Computed values

Task: estimate the DFT-LDA result for SiGe [R3̄m].
Answer: B0 85 GPa

Q: What does PET-OMAD-S (machine-learned potential) give for B2 YAu [Pm3̄m] (lattice parameters set to YZn values)?
A: The B0 is 98 GPa.

Task: estimate the GGA-PBE result for WNiAl₃ [I4mm].
Answer: D_calc 7.544 g/cc, nearest-neighbor distance averaged over all atoms 2.602 Å, lattice parameter a 3.140 Å, lattice parameter c 14.44 Å and average nearest-neighbor distance at the 14-coordinate Ni site 2.794 Å

Q: What does r²SCAN give for LaPt₂B [P6₂22] (under biaxial strain of +1.5% in the (0001) plane)?
A: The calculated bandgap energy is 0.00 eV.

Task: estimate the GGA-PBE result for LiZn₂Tl [I4/mmm].
Answer: density of states within about 0.2 eV of the Fermi energy 0.323 states/eV per atom and average Fermi velocity 10.96 10⁵ m/s

Task: estimate the GGA-PBEsol result for a sheet of PbCl2 (+1% uniaxial strain along a shortest lattice vector).
Answer: E_vac − E_CBM 4.30 eV

Task: estimate the MACE-MPA-0 (machine-learned potential) result for MgZnO₂ [Cm] (+2% (010) biaxial strain, out-of-plane dimension fixed).
Answer: E(ε) − E(0) 8.027 meV per atom and average in-plane normal stress (+ tensile, − compressive) 4.985 GPa

Task: estimate the r2SCAN+rVV10 result for GeBi₃SbSe₇ [P3m1].
Answer: lattice parameter a 4.090 Å, lattice parameter c 22.75 Å, D_calc 6.923 g/cc and nearest-neighbor distance averaged over all atoms 2.846 Å

Q: What does PBE+U give for SrScCrO4 [Pnma]?
A: The lattice parameter a is 6.446 Å, the cell length b is 6.235 Å and the lattice parameter c is 11.67 Å.

Q: What does WC give for CoPt2Cu2 [R3m] (+3% uniaxial strain along [11-20])?
A: The net magnetization is 0.40 Bohr magnetons per atom.

Task: estimate the DFT-LDA result for a two-dimensional crystal of Zr₄S₄Te₃Se (lattice parameters set to Sn₄S₄Te₃Se values).
Answer: E_vac − E_CBM 5.07 eV

Task: estimate the DFT-LDA result for CoNiCuIn [F4̄3m] (remark: doubtful).
Answer: density of states within about 0.2 eV of the Fermi energy 1.098 states/eV per atom

Task: estimate the GGA-PBE result for CoRhAl₂ [Imm2] (lattice parameters set to CoNiAl₂ values).
Answer: nearest-neighbor distance averaged over all atoms 2.447 Å and average distance from the Rh site to its first coordination shell 2.587 Å

Task: estimate the DFT-LDA result for Pb₂AlNbO₆ [P4/mmm] (under biaxial strain of +1% in the (001) plane).
Answer: strain perpendicular to the (001) plane -0.757 %

Task: estimate the GGA-PBEsol result for Cs₂CuBiF₆ [Fm3̄m] (remark: without LO-TO splitting).
Answer: highest Γ-point phonon frequency 377 cm-1

Task: estimate the DFT-LDA result for zirconium tetrachloride [P2/c] (at 4 gigapascals).
Answer: calculated bandgap energy 2.78 eV

Task: estimate the r²SCAN result for cesium tetrabromozincate [Pnma] (+1.5% strain along [010], no Poisson relaxation).
Answer: electron band mass 0.38 m₀

Q: What does PBE+U give for Eu4Au9Hg13 [P-6m2]?
A: The volume per atom is 25.1 Å3/atom.

Q: What does optB88-vdW give for Al₂NP [P3m1] (-4.5% (0001) biaxial strain, out-of-plane dimension fixed)?
A: The E(ε) − E(0) is 55.75 meV per atom and the average in-plane normal stress (+ tensile, − compressive) is -14.12 GPa.

Q: What does GGA-PBEsol give for Cd₂STe [R3m]?
A: The lowest Γ-point phonon frequency excluding acoustic modes (imaginary reported as negative) is 34.87 cm-1.

Q: What does revPBE give for tin dioxide [P4₂/nmc] (remark: doubtful)?
A: The static dielectric constant is 74.4.
Experiment gives SnO2 (cassiterite, P42/mnm) a static permittivity of 13 (natural mineral, dielectric-liquid separation method).

Q: What does GGA-PBEsol give for a sheet of Hf2SSe2Te (-0.8% biaxial strain in its plane)?
A: The nearest-neighbor distance averaged over all atoms is 2.614 Å, the out-of-plane distance between the outermost atoms is 3.491 Å, the shortest bond length from Hf to its first coordination sphere is 2.510 Å and the first-shell Hf bond distance (max.) is 2.876 Å.

Task: estimate the r²SCAN result for hexagonal close-packed osmium.
Answer: density of states within about 0.2 eV of the Fermi energy 0.570 states/eV per atom, average Fermi velocity 8.217 10⁵ m/s and melting temperature 3069 K
Experiment gives it a melting point of 3318 K (hexagonal).

Q: What does GGA-PBEsol give for 4H-germanium carbide (under biaxial strain of +2% in the (0001) plane)?
A: The lowest Γ-point phonon frequency excluding acoustic modes (imaginary reported as negative) is 116.8 cm-1.

Q: What does PET-OMat-S+D3(BJ) (machine-learned potential) give for Hf₃Si₃N₈ [R3]?
A: The B0 is 154 GPa.

Task: estimate the PET-OMat-S (machine-learned potential) result for Ta₂CuAl [Pmmm].
Answer: formation enthalpy -0.07 eV per atom

Task: estimate the rSCAN result for MoIrGe₂ [P2₁].
Answer: formation enthalpy -0.15 eV per atom

Q: What does MS2 give for rocksalt indium arsenide [Fm3̄m]?
A: The volume per atom is 22.5 Å3/atom.
When InAs (F-43m) is measured, the volume is 27.79 Å³/atom (diffraction).

Q: What does GGA-PBE give for 10H-zinc sulfide (-3% uniaxial deformation along [11̄00])?
A: The electron band mass is 0.18 m₀.
Measurements on unstrained ZnS (phase not stated) find an electron mass of 0.28 m_e (at Γ).

Task: estimate the GGA-PBEsol result for Cs₆CoZnCl₁₀ [I4̄2m] (at 3 gigapascals).
Answer: largest local spin magnetic moment μ_spin 2.286 Bohr magnetons

Q: What does rev-vdW-DF2 give for manganese disulfide [Fd3̄m]?
A: The D_calc is 3.777 g/cc, the nearest-neighbor distance averaged over all atoms is 2.322 Å, the lattice parameter a is 9.426 Å and the shortest interatomic distance involving Mn is 2.322 Å.
Experimentally, MnS2 (hauerite (pyrite type), Pa-3) has a density of 3.463 g/cm³ (natural mineral, specific gravity).

Task: estimate the GGA-PBE result for YSc₂N₃ [P3̄m1] (+1.6% strain along [11̄00], no Poisson relaxation) (remark: without LO-TO splitting).
Answer: highest Γ-point phonon frequency 590 cm-1